{"formula": "rhombohedral Ta2LiNaO6", "sg": "R3", "xc": "MACE-MPA-0 (machine-learned potential)", "shear modulus (Hill average) [GPa]": 70.68, "Young's modulus (Hill average) [GPa]": 172.7, "highest zone-centre vibration of the computed cell [cm⁻¹]": 916.8, "energy of mixing from LiTaO3 and NaTaO3 in the R3c structure [meV/atom]": 18.66, "Poisson's ratio (Hill average)": 0.222, "longitudinal speed of sound in a polycrystal [km/s]": 5.347}
{"formula": "(11-20)-oriented hexagonal MoNbN2 surface", "sg": "P-6m2", "case": "7.2 Å film", "xc": "DFT-r2SCAN", "density of states within about 0.2 eV of the Fermi level [states/eV per atom]": 0.495}
{"formula": "(010)-oriented orthorhombic PtRu5 surface", "sg": "Pmmn", "case": "12.9 Å film", "xc": "SevenNet-0 (machine-learned potential)", "surface energy [J/m²]": 2.8}
{"formula": "rhombohedral Ru4NbTaTi2", "sg": "R-3m", "case": "W on the Nb site (W_Nb), 1 in 4", "xc": "DFT-PBEsol", "substitution energy [eV]": 1.1}
{"formula": "CsH2PO4", "sg": "P21/m", "case": "neutral O vacancy (5-fold site), 32-atom cell", "xc": "DFT-PBEsol", "remark": "doubtful: the cell's symmetry or starting geometry may have kept it from a lower structure", "theoretical widest gap near the Fermi level [eV]": 4.871, "theoretical gap between filled and empty levels [eV]": 4.871}
{"formula": "monoclinic Ta2HfGe4Si2", "sg": "P2", "xc": "DFT-PBEsol", "density of states within about 0.4 eV of the Fermi level [states/eV per atom]": 0.256, "energy of mixing from Ta3Ge4Si2 and Hf3Ge4Si2 in the C222 structure [meV/atom]": -12.46}
{"formula": "GaAl2As3", "sg": "Imm2", "xc": "HSE06@PBE", "theoretical smallest direct gap [eV]": 2.205}
{"formula": "hexagonal Ga3Co2ZnHf3", "sg": "P-6", "xc": "PET-OMat-S (machine-learned potential)", "volume [Å³ per atom]": 16}
{"formula": "trigonal Sn3Si5", "sg": "P3m1", "case": "P on the Si site (P_Si) (site 4 of 5), 1 in 20", "xc": "LAK", "remark": "doubtful", "density of states within about 0.4 eV of the Fermi level [states/eV per atom]": 0.201}
{"formula": "Al2CS", "sg": "R3m", "case": "(11-20) surface, 5.2 Å film", "xc": "DFT (LDA)", "remark": "doubtful: it includes the strain energy of another functional's geometry", "surface energy [J/m²]": 1.5}
{"formula": "AlBN2", "sg": "P3m1", "case": "(11-20) surface, 4.3 Å film", "xc": "PET-OMat-S (machine-learned potential)", "surface energy [J/m²]": 1.4}
{"formula": "tetragonal In3As2Sb", "sg": "I-4m2", "case": "Ge on the Sb site (Ge_Sb), 1 in 5", "xc": "DFT-PBE", "lattice constant a [Å]": 4.442, "lattice constant c [Å]": 19.13, "mean distance from the doped site to its 4 nearest neighbours [Å]": 2.661, "change in volume per atom [%]": -1.375}
{"formula": "triclinic GeSi3C", "sg": "P1", "xc": "DFT-PBEsol", "density of states within about 0.4 eV of the Fermi level [states/eV per atom]": 0.072}
{"formula": "trigonal In2AsP", "sg": "P3m1", "xc": "GFN1-xTB (tight binding)", "bulk modulus [GPa]": 61}
{"formula": "(001)-oriented η-Sn4Au surface", "sg": "Ccce", "case": "10.0 Å film", "xc": "DFT-PBE", "surface energy [J/m²]": 0.4}
{"formula": "HfWCo", "sg": "Fmmm", "case": "(110) surface, 4.3 Å film", "xc": "BLYP", "remark": "doubtful: it includes the strain energy of another functional's geometry", "surface energy [J/m²]": 1.9}
{"formula": "hexagonal WAs", "sg": "P6_3mc", "xc": "DFT-PBE", "density of states within about 0.4 eV of the Fermi level [states/eV per atom]": 0.951}
{"formula": "(001)-oriented orthorhombic Hf3SnO8 surface", "sg": "Immm", "case": "10.2 Å film", "xc": "DFT-PBE", "electron affinity [eV]": 5.3}
{"formula": "(110)-oriented tetragonal CdCa3O4 surface", "sg": "P4/mmm", "case": "11.9 Å film", "xc": "DFT-HSE06", "theoretical band gap [eV]": 3.2}
{"formula": "monoclinic BiSbSeTe2", "sg": "Pm", "xc": "SevenNet-l3i5+D3(BJ) (machine-learned potential)", "bulk modulus [GPa]": 37}
{"formula": "cubic Zr4H7O", "sg": "P-43m", "case": "Sc on the Zr site (Sc_Zr), 1 in 8", "xc": "DFT-PBEsol", "remark": "doubtful: it includes the strain energy of another functional's geometry", "substitution energy [eV]": -0.7}
{"formula": "3C-carborundum", "sg": "F-43m", "xc": "PET-OMat-S (machine-learned potential)", "volume [Å³ per atom]": 10, "measured": "volume 10.35 Å³/atom (diffraction)"}
{"formula": "(11-20)-oriented rhombohedral SnSi3 surface", "sg": "R3m", "case": "6.0 Å film, hydrogen-capped", "xc": "HSE06@PBE", "ionization energy [eV]": 5.2}
{"formula": "(010)-oriented orthorhombic SnGeO4 surface", "sg": "Cmmm", "case": "10.0 Å film", "xc": "vdW-DF2", "remark": "doubtful: it includes the strain energy of another functional's geometry", "surface energy [J/m²]": 1.0}